Calculations on L21 TiNi₂Ga with DFT (PBEsol) yield an average volume per atom of 12.3 Å³/atom. Experiment gives it a volume of 12.71 Å³/atom (diffraction). Calculations on TaAs₂ (space group P6₂22) (pressurized to 10 GPa) with DFT (PBEsol) yield an average volume per atom of 15.5 Å³/atom. Calculations on PbSnSSe (space group P2/m) ((010)-plane biaxial strain: -1.6%) with MACE-MPA-0 (machine-learned potential) yield an average volume per atom of 27.2 Å³/atom. With r2SCAN+D3(BJ)-ATM, we obtain for Au₄H₄SeS₃ (space group Cm) ((100)-plane biaxial strain: -2.4%) an average volume per atom of 18.8 Å³/atom.